Crystal  Space group  System  Theory  Remark  Volume [Å³/atom]  observed
orthorhombic POI₃  Pmn2₁, orthorhombic  +1% uniaxial strain along [001]  PBEsol+D3  doubtful: it relaxed to a cell whose proportions differ from the given one's by over 8%  31.8  -
tetragonal copper zinc oxide (Cu₂ZnO₄)  I4₁/a, tetragonal  -  r²SCAN  -  9.7  -
cubic Sc₂GeTe₄  Fd3̄m, cubic  -  GAM  -  34.2  -
HfTaGe  P4/nmm  at 7.5 GPa  GGA-PBEsol  -  17.2  -
Rn  Im-3m  at 1.5 GPa  HSE06+D3  -  56.2  -
orthorhombic Al₂STe₂  Imm2, orthorhombic  -  TPSS  -  30.1  -
Cd2GeSiAs4  I-42m  -  PET-MAD-S 1.6 (machine-learned potential)  -  24.8  -
cubic intermetallic MgCa  Pm3̄m, cubic  -  TPSS  -  31.1  -
monoclinic In₂Te₂S₃  C2/m, monoclinic  -  rev-vdW-DF2  -  28.1  -
trigonal cadmium tin zinc selenide (CdSnZnSe₃)  P3m1, trigonal  -  r²SCAN  -  22.8  -
trigonal Al₃In₃Sb₄As₂  P3m1, trigonal  -  r²SCAN  -  30.0  -
monoclinic C₂H₈N₂  P2₁/c, monoclinic  at 3 GPa  r2SCAN+D4  -  6.0  C2H8N2 (P21/c) at ambient pressure: volume 6.74 Å³/atom (296 K, diffraction)
MgScNO  Pbcm  at 4.5 GPa  HSE  -  12.0  -
palmierite-type barium orthovanadate  -  -1% uniaxial strain along [1-100]  r²SCAN  -  15.8  unstrained Ba3V2O8 (R-3m): volume 15.79 Å³/atom (diffraction)
Ba2CuO3  Immm  +2.4% biaxial strain in the (001) plane  DFT-LDA  -  16.7  -
Fe3CoPtNi  P4mm  -  EAM (force field)  doubtful: it relaxed to a cell whose proportions differ from the given one's by over 8%  11.6  -
C5H10N2O6  P21  -  r2SCAN+D3(BJ)  -  8.7  volume 9.01 Å³/atom (80 K, diffraction)
monoclinic ordered Sn₀.₅Ge₀.₅Se  Pm, monoclinic  +1.5% uniaxial strain along [010]  r2SCAN+rVV10  -  25.6  -
hexagonal rhenium diboride  P6₃/mmc, hexagonal  -  r²SCAN  -  8.9  -
orthorhombic Al₃In₂N₄Sb  Imm2, orthorhombic  -  optB88-vdW  -  15.8  -
RhRu7  P-6m2  at 10 GPa  SevenNet-l3i5 (machine-learned potential)  -  14.6  -
C8H10INO  P-1  -  r2SCAN+D3(BJ)-ATM  -  10.3  -
F  I4/m  -  HSE06+D3  doubtful: two programs disagree under rev-vdW-DF2  17.6  -
triclinic C₆H₁₀Br₂HgN₂S₄  P1̄, triclinic  at 1.5 GPa  r2SCAN+D3(BJ)  -  12.6  C6H10Br2HgN2S4 (P-1) at ambient pressure: volume 14.02 Å³/atom (293 K, diffraction)